Simulation summary

[DFT-PBEsol] SnGe (P63/mmc), (10-10) surface, 10.1 Å film (remark: doubtful: it includes the strain energy of another functional's geometry): surface energy = 0.44 J/m2
[HSE06@PBE] defect stannite ZnGa2S4(101) surface, slab thickness = 14.0 Å: electron affinity = 3.99 eV
[rSCAN] ordered Ga0.5Al0.5N(11-20) surface (#160), slab thickness = 4.7 Å: electron affinity = 4.00 eV
[DFT-PBEsol] NaTl-type LiZn(111) surface (#227), slab thickness = 3.5 Å: mean distance to the nearest neighbour = 2.549 Å, distance between the film's outermost nuclei = 2.498 Å, shortest distance between two atoms = 2.498 Å
[DFT-PBE] Sr2HfRuO6 (I4/m), (100) surface, 8.5 Å film (remark: doubtful: the gap is so narrow that the bands may be crossed or inverted): calculated band gap = 0.10 eV
[MACE-MPA-0+D3(BJ) (machine-learned potential)] S3 Zr1 (#11): volume = 20.7 Å³/atom
[DFT (LDA)] As1 Ga3 P1 Sb1(11-20) surface (#156), slab thickness = 6.0 Å: electron affinity = 5.09 eV
[DFT-PBEsol] ordered Cd0.75Zn0.25Se(11-20) surface (#156), slab thickness = 8.4 Å: electron affinity = 4.20 eV
[rev-vdW-DF2] Cd1 Cl2 (#12), Ga_Cd, sublattice concentration 1/12: substitution energy = 1.17 eV
[rev-vdW-DF2] Mo1 Se1 Te1 (#187), neutral Se_Te, relative to the pure elements, supercell of 24 atoms: defect formation energy = -0.71 eV
[DFT-PBEsol] LaAlGe (I41md), (110) surface, 7.7 Å film: surface energy = 1.17 J/m2
[SCAN] S1 Se3 Sn1 Zr1 (#8): calculated widest gap near the Fermi level = 0.599 eV, calculated gap between filled and empty levels = 0.599 eV
[PET-MAD-S 1.6 (machine-learned potential)] N2 V1 W1(11-20) surface (#187), slab thickness = 4.2 Å: surface energy = 3.03 J/m2
[PET-OMat-S (machine-learned potential)] Ge3Si6C (Cm): elastic Debye temperature = 519.0 K
[DFT-PBEsol] trigonal Te (P3221), Br substituting for Te, 1 in 27: lattice constant a = 4.291 Å, lattice constant c = 5.996 Å, mean distance from the doped site to its 2 nearest neighbours = 3.149 Å, change in volume per atom = -0.363 %
[DFT-PBE] Ta3B2, (100) film, about 9 Å thick, with Mo for the outermost Ta: mean distance to the nearest neighbour = 2.160 Å, height between the outermost atoms = 7.851 Å, distance from a replaced site to the nearest atom of the rest of the film = 2.254 Å
[DFT-PBEsol] ordered InP0.5Sb0.5 (#156): energy of formation = -0.07 eV/atom
[HSE06@PBE] Ca1 Cl2 (#166): calculated smallest direct gap = 6.885 eV; vs experiment: Ca1 Cl2 (Pnnm): band gap = 10.5 eV (single crystal, XPS and quantum yield)
[DFT-PBEsol] ordered Mg0.5Zn0.5Te (#160), Al_Zn, sublattice concentration 1/7: substitution energy = 1.13 eV
[PBE+D3(BJ)] 2H-MoSe2: lattice constant a = 3.278 Å, lattice constant c = 12.73 Å; vs experiment: a = 3.292, c = 12.936 Å (X-ray diffraction)
[PBE+D3(BJ)] ordered GaTe0.25Se0.75 (#156): lattice constant a = 3.861 Å, lattice constant c = 15.99 Å
[HSE03] F3 P1 Y2 (#65), neutral Vac_P, supercell size: 24 atoms (remark: doubtful: a missing or small moment may come from starting with too little spin, or none): net spin moment of the cell = 0.018 μB, largest spin moment on one atom = 0.003 μB
[DFT-PBE] Al1 C1 Ta1 Ti1(11-20) surface (#186), slab thickness = 4.6 Å: mean distance to the nearest neighbour = 2.232 Å, distance between the film's outermost nuclei = 3.048 Å, shortest distance between two atoms = 2.008 Å
[r²SCAN+rVV10] Ge1 S1 Sb2 Te3 (#160), 2D sheet, 2-layer stack (remark: doubtful): electron affinity = 3.96 eV
[SevenNet-0+D3(BJ) (machine-learned potential)] ZrO2 (P42/nmc): volume = 11.5 Å³/atom; vs experiment: volume = 11.16 Å³/atom (diffraction)
[r²SCAN+D3(BJ)] beta-MoTe2: mean spacing of the layers = 6.945 Å
[DFT (LDA)] Ge3Si3N8 (P-6), neutral Ge-on-Si antisite, 28-atom cell, from the pure elements (remark: doubtful: it includes the strain energy of another functional's geometry): defect formation energy = 2.51 eV
[revTPSS] ordered GaAs0.6Sb0.4 (#8) (remark: doubtful: it includes the strain energy of another functional's geometry): energy of formation = -0.20 eV/atom
[DFT-PBE] Ge1 Pt3(010) surface (#12), slab thickness = 7.8 Å (remark: doubtful: it includes the strain energy of another functional's geometry): surface energy = 1.68 J/m2
[DFT (r2SCAN)] ordered TiSi0.5Ge0.5(010) surface (#12), slab thickness = 3.6 Å: work function = 3.85 eV
[optB88-vdW] Hf1 Se1 Te1 (#156), 2D sheet, 3-layer stack: density of states within about 0.2 eV of the Fermi level = 0.164 states/eV per atom
[DFT-PBEsol] Cd2 Mn3 Te5(11-20) surface (#160), slab thickness = 4.5 Å (remark: not the ground state): mean distance to the nearest neighbour = 2.662 Å, distance between the film's outermost nuclei = 2.886 Å, shortest distance between two atoms = 2.637 Å